Calculated properties

r2SCAN run on Gd2CN3Cl [Cmmm] finished: main component Vzz of the EFG tensor at C = -4.09 ×10²¹ V/m², C quadrupolar asymmetry parameter ηQ = 0.05, main component Vzz of the EFG tensor at Cl = 1.58 ×10²¹ V/m², Cl quadrupolar asymmetry parameter ηQ = 0.38, Cl quadrupolar coupling constant CQ (absolute value) = 3.12 MHz, highest ν_NQR(Cl) = 1.60 MHz
r2SCAN+rVV10 run on Au2ZnGeTe4 [I-42m] finished: perceptual lightness L* = 66, a* coordinate in CIELAB color space = -4, yellowness (b*) = -4, CIELAB chroma C* = 6
r2SCAN shifted to the HSE06 gap run on TlSbF6 [R-3m] finished: direct absorption edge (α = 1 μm⁻¹) = 5.87 eV, calculated absorption onset relative to the band gap = 0.24 eV, direct absorption edge (α = 10 μm⁻¹) = 5.90 eV, optical absorption coefficient for vertical transitions at a wavelength of 589 nm = 0.00 per μm, photovoltaic efficiency limit of a 0.5 μm film from direct optical transitions = 0.0 %
r2SCAN run on ordered BaGa3.5Al0.5 [P-4m2] finished: Al quadrupolar coupling constant CQ (absolute value) = 7.38 MHz, highest ν_NQR(Al) = 2.21 MHz
r2SCAN run on ordered Ta0.5Nb0.5W0.5Mo1.5 [P21/m] finished: Nb quadrupolar coupling constant CQ (absolute value) = 9.86 MHz, highest ν_NQR(Nb) = 1.58 MHz, main component Vzz of the EFG tensor at W = -1.61 ×10²¹ V/m², W quadrupolar asymmetry parameter ηQ = 0.00
r2SCAN run on Ca3ThZr2N6 [C2/m] finished: E(VB) − E(VB−1) = 0.05 eV
r2SCAN run on Ir3Cr [Pm-3m] finished: unscreened Drude plasma frequency ħω_p = 7.50 eV, absorptance averaged over the solar spectrum in the opaque limit = 32 %, visible transmittance T_vis at a film thickness of 10 nm = 9 %, mean ε2 over 800–2500 nm (interband only, no Drude term) = 38
r2SCAN+rVV10 run on C6H10O3 [P-1] finished: average volume per atom = 8.1 Å³/atom; vs expt.: volume = 8.64 Å³/atom (153 K, diffraction)
r2SCAN+U run on U3MnRb2O11 [R-3c] finished: mh (∥ ab) = 3.8 m_e, mh* (∥ c) = 4.7 m_e
r2SCAN+U run on Tutton salt Cs2Mn(SeO4)2·6H2O finished: incompressibility = 23 GPa
r2SCAN run on Ga5Pt3Ge [C2/c] finished: number of electrons in occupied 5d states per Pt atom = 8.9, Pt 5d-band center vs. EF (occupied states) = -4.09 eV, number of electrons in occupied 4s states per Ga atom = 1.1, Ga 4s-band center vs. EF (occupied states) = -6.83 eV, number of electrons in occupied 4p states per Ga atom = 2.0, Ga 4p-band center vs. EF (occupied states) = -4.12 eV
r2SCAN+U run on MnSeO3 [Pnma] finished: average volume per atom = 12.4 Å³/atom; vs expt.: volume = 12.33 Å³/atom (diffraction)
r2SCAN run on SrIrGa3 [I4mm] finished: average partial charge on strontium by Bader partitioning = 1.40 e, average partial charge on iridium by Bader partitioning = -1.44 e, average partial charge on gallium by Bader partitioning = 0.01 e
HSE06 run on Cr2CaO6 [C2/m] finished: calculated electronic band gap = 2.55 eV
r2SCAN run on IrPdAcO6 [P-31c] finished: net magnetization = 0.00 μB per atom
r2SCAN run on LaAg2Zn3 [P6/mmm] finished: spectral width of the hyperbolic regime = 0.00 eV, mean ε2 over 800–2500 nm (interband only, no Drude term) = 38